First-principles data

LDA run on hexagonal Cd2ZnS3 (space group No. 186) finished: volume = 22 Å³ per atom
HSE06 run on L10 AuCu (space group No. 123) finished: energy of formation = -0.1 eV per atom [expt.: formation enthalpy = -18 kJ/mol, or -0.0932 eV per atom (at 320 K, by liquid tin solution calorimetry)]
PET-MAD-S 1.6 (machine-learned potential) run on rhombohedral KNa2P (space group No. 160) finished: energy of formation = -0.4 eV per atom
evGW@r2SCAN run on ZrGe4SiN8 (space group R3m) finished: theoretical band gap = 2.6 eV
MACE-MPA-0+D3(BJ) (machine-learned potential) run on monoclinic Cd2Hg2SeS3 (space group No. 5) finished: bulk modulus = 53 GPa
optB88-vdW run on FeIr3 (space group P2/m) (remark: doubtful: it includes the strain energy of another functional's geometry) finished: energy of formation = 0.0 eV per atom
r2SCAN run on rhombohedral ScWN3 (space group No. 161) finished: static permittivity = 67
RPA@r2SCAN run on cubic HfRuIrAl (space group No. 216) finished: energy of formation = -1.0 eV per atom
optB86b-vdW run on orthorhombic ZnSiAsP (space group No. 24) finished: volume = 20 Å³ per atom
PBE0@PBE run on hexagonal ordered Si0.5Sn0.5 (space group No. 186), under 1 GPa pressure finished: theoretical smallest direct gap = 1.405 eV
PET-MAD-S 1.6 (machine-learned potential) run on cubic AlScIrPt (space group No. 216) finished: volume = 16 Å³ per atom
r2SCAN run on trigonal NaLiCdO2 (space group No. 156), -1.5% (11-20) biaxial strain finished: strain normal to the (11-20) plane = 1.153 %
r2SCAN run on In5PSb4 (space group R3m) finished: volume = 33 Å³ per atom
PBEsol run on LaGaSe2 (space group P21) finished: volume = 24 Å³ per atom
PBEsol run on Pb4GeTe5 (space group Immm) (remark: doubtful) finished: hole mass (harmonic mean over directions) = 0.151 m_e
M05-2X run on rhombohedral SnGeS3 (space group No. 148) finished: theoretical band gap = 2.6 eV [expt.: SnGeS3 (P21/c): band gap = 2.23 eV]
LDA run on tetragonal Mg3Cu2In (space group No. 123) finished: volume = 17 Å³ per atom
PBE0-1/3 run on SrS2 (space group Immm), on the lattice of BaS2 finished: theoretical smallest direct gap = 4.279 eV
Stillinger-Weber (force field) run on Hg2Zn2SeS3 (space group C2) finished: bulk modulus = 72 GPa
PBEsol run on tetragonal Cs4Na3LiSe4 (space group No. 121) finished: mean electronic relative permittivity = 4.306, long-wavelength refractive index (mean over directions) = 2.075, birefringence (extraordinary less ordinary index) = -0.021
PBEsol run on orthorhombic LiGaSSe (space group No. 24), -1% (010) biaxial strain finished: lowest optical phonon at the zone centre (negative if imaginary) = 83.10 cm⁻¹
MACE-MPA-0 (machine-learned potential) run on orthorhombic VCu (space group No. 51) finished: volume = 13 Å³ per atom
HSE06 run on rhombohedral In3GaAlP5 (space group No. 160) finished: theoretical band gap = 1.5 eV
SevenNet-l3i5 (machine-learned potential) run on tetragonal SrZrO2Te (space group No. 99) finished: bulk modulus = 72 GPa